First-principles data

crystal & symmetry & case & experimental value & method & remark & result \\
\hline
AlSb & F-43m & -1.6% uniaxial strain along [110] & unstrained AlSb (F-43m): volume 28.86 Å³/atom (diffraction) & r2SCAN+rVV10 & - & volume 29.1 Å³ per atom \\
SnPt$_2$Se$_6$ & P$\bar{3}$m1 & - & - & DFT (r2SCAN) & doubtful: it includes the strain energy of another functional's geometry & energy of formation -0.42 eV per atom \\
BeCdHgSe$_3$ & P3m1 & - & - & PET-OMat-S (machine-learned potential) & - & bulk modulus 49 GPa \\
LiCa$_2$LaTi$_4$O$_{12}$ & I4/mmm & at 8 GPa & - & PET-OMat-S (machine-learned potential) & - & volume 11.3 Å³ per atom \\
TiTa8AlC6 & P-6m2 & - & - & DFT (r2SCAN) & - & density of states within about 0.4 eV of the Fermi level 0.382 states/eV per atom; spin polarisation near the Fermi level 4.72 %; largest spin moment on one atom 0.785 μB \\
SnGe$_2$N$_4$ & P2$_1$/m & -1.5% biaxial strain in the (100) plane & - & DFT (PBEsol) & - & volume 13.5 Å³ per atom \\
anti-CdCl2-type caesium oxide & - & - & - & revPBE+D3(BJ) & without LO-TO splitting & top optical phonon 287 cm⁻¹ \\
GdScTe$_2$ & R$\bar{3}$m & +0.8% uniaxial strain along [1-100] & - & DFT (PBE) & - & mean Fermi velocity 3.035 10⁵ m/s; largest spin moment on one atom 6.840 μB \\